Calculated properties

Compound  Symmetry  Case  Method  Result  lab value
S₂Ti  -  two-dimensional structure, same cell size and shape as HfS₂  HSE  calculated Eg^dir 1.441 eV  -
Cu₂GeTe₄Zn  Ama2, no. 40  -0.75% [010] uniaxial strain  HSE  calculated Eg^dir 0.360 eV  -
F₃K₃O₃Te  R3, no. 146  -1.5% (0001) biaxial strain  HSE  calculated Eg^dir 4.782 eV; strain energy Es 1.930 meV per atom; avg. in-plane stress (+ = tension) -1.042 GPa  -
S₃Sc₂  Fddd, no. 70  ε = +1.6% along [001], all other strain components zero  LC-ωPBE  calculated Eg^dir 6.803 eV  unstrained S3Sc2 (Fddd): band gap 2.53 eV (powder, diffuse reflection spectroscopy)